DFT results

1. tetragonal Cu₃Bi (space group I4/mmm, tetragonal): HSE06 mean atomic volume 16.2 Å^3/atom
2. tetragonal Ba₄Ge (space group I4/m, tetragonal): GGA-PBEsol mean atomic volume 46.4 Å^3/atom
3. orthorhombic Cu₅AuAg₂In₆Sn₂ (space group Fmm2, orthorhombic), biaxial ε_∥ = -1.2%, (010) plane: GGA-PBEsol mean atomic volume 18.4 Å^3/atom
4. eta-AuSn₄ (space group Ccce, orthorhombic), biaxial ε_∥ = +1%, (001) plane: r²SCAN mean atomic volume 25.8 Å^3/atom; vs measured: unstrained AuSn4 (Aea2): volume = 24.84 Å³/atom (diffraction)
5. rhombohedral Zn₇S₃Te₄ (space group R3m, rhombohedral): SevenNet-0 (machine-learned potential) mean atomic volume 25.4 Å^3/atom
6. trigonal Sr₆Pt₂Au (space group P3̄1m, trigonal): BLYP mean atomic volume 41.1 Å^3/atom
7. cubic MgAu₂Ga (space group Fm3̄m, cubic): r²SCAN mean atomic volume 17.0 Å^3/atom; vs measured: MgAu2Ga (P63/mmc): volume = 17.91 Å³/atom (297 K, diffraction)
8. orthorhombic TaWIrCo₅ (space group Amm2, orthorhombic): HSE06 mean atomic volume 11.9 Å^3/atom
9. tetragonal UCd (space group P4/mmm, tetragonal): r²SCAN mean atomic volume 21.6 Å^3/atom
10. monoclinic Pb₃MoO₆ (space group C2/m, monoclinic), biaxial ε_∥ = -2%, (001) plane: HSE06 mean atomic volume 15.2 Å^3/atom
11. orthorhombic PtCuAl (space group Imma, orthorhombic): PET-OMAD-S (machine-learned potential) mean atomic volume 13.2 Å^3/atom
12. tetragonal CoNi₆Sb (space group P4/mmm, tetragonal), biaxial ε_∥ = -0.5%, (110) plane: r²SCAN mean atomic volume 11.6 Å^3/atom
13. tetragonal YTi₂S₄I (space group P4/mmm, tetragonal), biaxial ε_∥ = -2%, (001) plane: GGA-PBEsol mean atomic volume 23.8 Å^3/atom
14. hexagonal Ta₃ReS₈ (space group P6̄m2, hexagonal), biaxial ε_∥ = +1.5%, (0001) plane: rev-vdW-DF2 mean atomic volume 19.5 Å^3/atom
15. Ag2TiSSe2 (space group Cmc21): GGA-PBEsol mean atomic volume 22.4 Å^3/atom
16. trigonal Lu₂AsTe (space group P3m1, trigonal): GGA-PBEsol mean atomic volume 24.3 Å^3/atom
17. Ca2LaInS4 (space group Imma), Imma order with 46% unlike pairs: GGA-PBEsol mean atomic volume 24.5 Å^3/atom
18. trigonal Mn₂GeCl₆ (space group P3̄1m, trigonal): LDA mean atomic volume 21.7 Å^3/atom
19. elpasolite Cs₂KInF₆ (space group Fm3̄m, cubic): PET-OMat-S (machine-learned potential) mean atomic volume 21.0 Å^3/atom
20. rutile RuO₂: GGA-PBEsol mean atomic volume 10.3 Å^3/atom; vs measured: volume = 10.45 Å³/atom (diffraction)
21. rhombohedral InAl₄N₂P₃ (space group R3m, rhombohedral): r²SCAN mean atomic volume 17.2 Å^3/atom
22. orthorhombic Cs₂AgCl (space group Cmcm, orthorhombic): SevenNet-0 (machine-learned potential) mean atomic volume 47.1 Å^3/atom
23. tetragonal K₂InH₅ (space group P4/mmm, tetragonal): PET-OMat-S (machine-learned potential) mean atomic volume 18.3 Å^3/atom
24. HfSi2O6 (space group C2): LDA mean atomic volume 14.7 Å^3/atom